DFT results

According to LDA, BaS<sub>3</sub> in Aea2 has a volume of 26 Å³ per atom. When BaS3 (P21212) is measured, the volume is 24.16 Å³/atom (diffraction).

According to rVV10, UNI in P4/nmm has a volume of 24 Å³ per atom. When it is measured, the volume is 24.43 Å³/atom (diffraction).

According to MACE-MPA-0 (machine-learned potential), MgZnSi<sub>2</sub>O<sub>6</sub> in C2/c has a volume of 11 Å³ per atom.

According to PBEsol+D4, Li<sub>2</sub>UN<sub>2</sub> in P-3m1 has a volume of 11 Å³ per atom.

According to r2SCAN, Cu4I3Cl in P-43m has a volume of 25 Å³ per atom.

According to MACE-MPA-0 (machine-learned potential), NiPdTl<sub>12</sub> in I4/mmm has a volume of 28 Å³ per atom.

According to r2SCAN, VTaGe in P-62m has a volume of 15 Å³ per atom.

At the MACE-MPA-0 (machine-learned potential) level, Ba2HfOS3 in Immm shows a volume of 24 Å³ per atom.